Formula, Space group, Case, Method, Remark, Cell volume per atom [Å^3/atom], lab value
AgScP2O7, No. 119, pressurized to 2.5 GPa, rVV10, -, 10.7, -
manganese copper arsenide Mn5Cu4As4, No. 12, -, PBE, -, 14.1, -
CuPdNiGa intermetallic, No. 216, -, LDA, -, 12.1, -
Ti2PtCu intermetallic, No. 99, -, PBE, -, 15.3, -
NiTeSe, P3m1, +1% uniaxial strain along [0001], PW91, -, 20.8, -
CuSO4, No. 216, -, PBE, -, 20.6, CuSO4 (Pnma): volume = 11.30 Å³/atom (diffraction)
hexagonal GaP, -, uniaxial [11-20] strain of +2.4%, r2SCAN, -, 20.5, unstrained GaP (F-43m): volume = 20.24 Å³/atom (diffraction)
strontium ruthenium tin oxide Sr2RuSnO6, No. 87, -, PBE, not the ground state, 13.2, -
iron platinum zinc boride FePt6Zn5B3, No. 63, -, PBE, -, 13.5, -
Ti4O7Te, No. 25, -, MACE-MPA-0 (machine-learned potential), -, 14.1, -
titanium sulfide TiS2, No. 29, -, PET-OMat-S (machine-learned potential), -, 17.6, TiS2 (C2/m): volume = 39.12 Å³/atom (diffraction)
tin zinc oxide SnZnO2, No. 99, -, PBE+D3(BJ), -, 16.8, -
GeSi3O8, No. 5, uniaxial [001] strain of -1%, PBEsol, -, 14.6, -
yttrium scandium aluminum nitride YSc2AlN4, No. 3, -, PET-OMAD-S+D3(BJ) (machine-learned potential), -, 11.2, -
thallium cerium fluoride Tl3CeF6, No. 225, pressurized to 2 GPa, SevenNet-l3i5 (machine-learned potential), -, 22.5, -
strontium aluminum niobium oxide Sr2AlNbO6, No. 123, -0.8% biaxial strain parallel to (001), CHGNet 0.3.0+D3(BJ) (machine-learned potential), -, 12.1, -
antifluorite K2Se, Fm-3m, -, PBE, -, 38.3, volume = 37.69 Å³/atom (diffraction)
WPbSi2O8, Pmmm, at 7.5 GPa, PET-OMAD-S (machine-learned potential), -, 10.1, -
tin zirconium titanium oxide Sn2ZrTiO6, No. 123, pressurized to 4 GPa, PBEsol, -, 12.8, -
cubic antiperovskite MgCNi3, -, uniaxial [001] strain of +0.8%, MACE-MPA-0 (machine-learned potential), -, 11.1, -
hafnium niobium titanium oxide HfNbTi2O8, No. 47, pressurized to 8 GPa, rev-vdW-DF2, -, 11.0, -
TaNbMo2Al12 intermetallic, No. 47, -, MACE-MPA-0 (machine-learned potential), -, 15.0, -
YPt2Ga2 intermetallic, No. 139, -, PBE, -, 18.5, -
BiSbN2Cl2, No. 65, -, PET-OMat-S (machine-learned potential), -, 20.3, -